Crystal & Symmetry & Method & Result & experiment \\
\hline
F6 Li2 Te1 & P-31m & HSE06 & calculated minimum vertical gap between the valence and conduction bands 5.57 eV & - \\
Ba1 Ge1 P2 & I-42d & HSE06+D3 & calculated minimum vertical gap between the valence and conduction bands 1.14 eV; calculated band gap including spin-orbit coupling 1.07 eV; density 4.63 g/cm^3; ΔE vs. competing phases 60 meV/atom & - \\
GeAs & R-3 & HSE06 & calculated minimum vertical gap between the valence and conduction bands 1.90 eV & GeAs (monoclinic layered, C2/m): band gap 0.8 eV (single crystal, 77 K, scanning tunnelling spectroscopy) \\
Mg2 O9 Sc2 Sn2 & Pbcn & HSE06 & calculated minimum vertical gap between the valence and conduction bands 5.48 eV; density 4.99 g/cm^3; ΔE vs. competing phases 61 meV/atom & - \\
Ag2 Be1 Ge1 S4 & Pmn2$_{1}$ & HSE06 & calculated minimum vertical gap between the valence and conduction bands 2.12 eV; calculated band gap including spin-orbit coupling 2.12 eV; density 4.43 g/cm^3; ΔE vs. competing phases 26 meV/atom & - \\
Ca3 Cl2 Nb4 O12 & C2/c & HSE06 & calculated minimum vertical gap between the valence and conduction bands 4.92 eV; calculated band gap including spin-orbit coupling 4.84 eV & - \\
Hf2N2Po & P42/nmc & HSE06 & calculated minimum vertical gap between the valence and conduction bands 1.51 eV; calculated band gap including spin-orbit coupling 0.95 eV & - \\
Na5WSbSe2S6 & P2 & HSE06 & calculated minimum vertical gap between the valence and conduction bands 2.51 eV & - \\